DFT results

According to rVV10+SOC, AsCl$_6$MgTl (P312) has a formation energy of -1.31 eV/atom.

At the PET-OMat-S (machine-learned potential) level, Zn7S3Te4 (Imm2) (+3% shear strain between [001] and [100]) (remark: without LO-TO splitting) shows a highest zone-center phonon of 306 cm-1.

At the r2SCAN meta-GGA level, Bi$_2$S$_7$Sr$_2$ (Imma) shows a volume of 26.5 Å³/atom.

According to vdW-DF-cx, hexagonal Si$_2$Y has a volume of 18.9 Å³/atom. Experiment gives Si2Y (P6/mmm) a volume of 17.53 Å³/atom (diffraction).

At the GGA-PBEsol level, BaCdIn3 (I-4m2) shows a density of states within about 0.2 eV of the Fermi level of 0.328 states/eV per atom.

At the r2SCAN meta-GGA level, Cd4SeS2Te (Pm) shows a hole mass (harmonic mean over directions) of 0.330 m_e, a highest zone-centre vibration of the computed cell of 268.5 cm⁻¹ and an energy of mixing from Cd4Se3Te and Cd4S3Te in the Pm structure of -2.799 meV/atom.

At the AM05 level, CuSn$_2$ (Pnnm) shows a density of states within about 0.2 eV of the Fermi level of 0.377 states/eV per atom.

At the GGA-PBEsol level, Cd2Si (Fm-3m) (remark: without LO-TO splitting) shows a highest zone-center phonon of 191 cm-1.

At the TASK level, Al$_3$BN$_2$P$_2$ (P$\bar{4}$m2) ((001) biaxial strain, ε$_∥$ = +2.4%, ε$_⊥$ = 0) shows a computed smallest direct gap of 1.292 eV.

According to GGA-PBEsol, Heusler Co$_2$GaMn (under uniaxial strain of +4.5% in the [111] direction) has a lowest optical phonon at the zone centre (negative if imaginary) of 201.8 cm⁻¹.

At the HSE06 hybrid DFT level, BaCuP (P63/mmc) (remark: doubtful: it includes the strain energy of another functional's geometry) shows a formation energy of -0.87 eV/atom.

At the r2SCAN meta-GGA level, MgO$_8$P$_2$Sn (C2/m) (under biaxial strain of -1.5% in the (100) plane) shows a lattice constant a of 7.994 Å, a lattice constant b of 5.186 Å, a lattice constant c of 6.459 Å, a density of 4.130 g/cm³, a mean distance to the nearest neighbour of 1.605 Å and a shortest distance from Mg to its first shell of neighbours of 1.969 Å.